Computed values

GGA-PBEsol predicts that hexagonal InTi2Ge [P63/mmc, No. 194] has a volume of 18.8 Å³/atom.
PET-OMat-S (machine-learned potential) gives tetragonal Ru2AgNi [I4/mmm, No. 139] a volume of 13.9 Å³/atom.
GGA-PBE predicts that trigonal Sc2C (discandium carbide) [P-3m1, No. 164] has a volume of 18.1 Å³/atom.
As measured, InNb3 (Pm-3n) has a volume of 18.64 Å³/atom (diffraction). r²SCAN gives A15 InNb3 a volume of 18.7 Å³/atom.